## YTiSbO6 in P312
DFT (r2SCAN) results
dE_g/dP: 15.2 meV/GPa
calculated dE_g/d ln V: -2.36 eV
calculated direct band gap deformation potential ∂E_g,dir/∂ln V: -1.60 eV
bulk modulus (K): 156 GPa

## C17H13CuN3O6 in C2, no. 5
r²SCAN+rVV10 results
dE_g/dP: -10.6 meV/GPa
calculated dE_g/d ln V: 0.17 eV
calculated direct band gap deformation potential ∂E_g,dir/∂ln V: 0.16 eV
bulk modulus (K): 16.2 GPa

## CrEuTeO6 in P-31c, no. 163
DFT (r2SCAN) results
dE_g/dP: 9.0 meV/GPa
calculated dE_g/d ln V: -1.17 eV
calculated direct band gap deformation potential ∂E_g,dir/∂ln V: -0.45 eV
normalized volume derivative of the magnetic moment, (V/M)(dM/dV): 0.09
bulk modulus (K): 130 GPa

## huebnerite WMnO4
r²SCAN+U results
dE_g/dP: -35.5 meV/GPa
calculated dE_g/d ln V: 4.89 eV
calculated direct band gap deformation potential ∂E_g,dir/∂ln V: 5.20 eV
normalized volume derivative of the magnetic moment, (V/M)(dM/dV): 0.11
bulk modulus (K): 138 GPa
observed: bulk modulus 131 GPa (single crystal, high-pressure single-crystal diffraction of Macavei and Schulz)

## Al2Ba3As4 in Pnma, no. 62
r²SCAN+rVV10 results
dE_g/dP: -20.5 meV/GPa
calculated dE_g/d ln V: 0.87 eV
calculated direct band gap deformation potential ∂E_g,dir/∂ln V: 0.87 eV
bulk modulus (K): 42.5 GPa

## SnMnCs2Te4 in Fddd, no. 70
r²SCAN+rVV10 results
dE_g/dP: -157 meV/GPa
calculated dE_g/d ln V: 2.09 eV
calculated direct band gap deformation potential ∂E_g,dir/∂ln V: 1.81 eV
normalized volume derivative of the magnetic moment, (V/M)(dM/dV): 0.02
bulk modulus (K): 13.2 GPa

## scheelite-type BiAsO4
DFT (r2SCAN) results
dE_g/dP: 21.2 meV/GPa
calculated dE_g/d ln V: -3.01 eV
calculated direct band gap deformation potential ∂E_g,dir/∂ln V: -3.31 eV
bulk modulus (K): 142 GPa

## SnLa3O6 in R-3, no. 148
DFT (r2SCAN) results
dE_g/dP: -30.1 meV/GPa
calculated dE_g/d ln V: 3.51 eV
calculated direct band gap deformation potential ∂E_g,dir/∂ln V: 2.72 eV
bulk modulus (K): 116 GPa

## K2Na2P4O12·2H2O in P-1
DFT (r2SCAN) results
dE_g/dP: 120 meV/GPa
calculated dE_g/d ln V: -3.26 eV
calculated direct band gap deformation potential ∂E_g,dir/∂ln V: -3.41 eV
bulk modulus (K): 27.2 GPa

## Ba5Y2Al2ZrO13 in P63/mmc
DFT (r2SCAN) results
dE_g/dP: 8.3 meV/GPa
calculated dE_g/d ln V: -0.91 eV
calculated direct band gap deformation potential ∂E_g,dir/∂ln V: -0.91 eV
bulk modulus (K): 110 GPa

## beta-Mo2BaTeO9
DFT (r2SCAN) results
dE_g/dP: -33.6 meV/GPa
calculated dE_g/d ln V: 1.87 eV
calculated direct band gap deformation potential ∂E_g,dir/∂ln V: 1.53 eV
bulk modulus (K): 55.5 GPa

## InYTe2 in C2/m, no. 12
r²SCAN+rVV10 results
dE_g/dP: -182 meV/GPa
calculated dE_g/d ln V: 4.96 eV
calculated direct band gap deformation potential ∂E_g,dir/∂ln V: 4.96 eV
bulk modulus (K): 27.2 GPa

## Sc2TeO6 in P321, no. 150
DFT (r2SCAN) results
dE_g/dP: 21.5 meV/GPa
calculated dE_g/d ln V: -3.61 eV
calculated direct band gap deformation potential ∂E_g,dir/∂ln V: -4.03 eV
bulk modulus (K): 168 GPa

## Be3SrO4 in P-62c, no. 190
DFT (r2SCAN) results
dE_g/dP: 23.1 meV/GPa
calculated dE_g/d ln V: -3.41 eV
calculated direct band gap deformation potential ∂E_g,dir/∂ln V: -3.41 eV
bulk modulus (K): 148 GPa

## Ba2AlSbS5 in Pnma
r²SCAN+rVV10 results
dE_g/dP: -46.0 meV/GPa
calculated dE_g/d ln V: 1.54 eV
calculated direct band gap deformation potential ∂E_g,dir/∂ln V: 1.15 eV
bulk modulus (K): 33.5 GPa

## TiCaN2 in Pmmn, no. 59
DFT (r2SCAN) results
dE_g/dP: -20.2 meV/GPa
calculated dE_g/d ln V: 2.43 eV
calculated direct band gap deformation potential ∂E_g,dir/∂ln V: 2.43 eV
bulk modulus (K): 121 GPa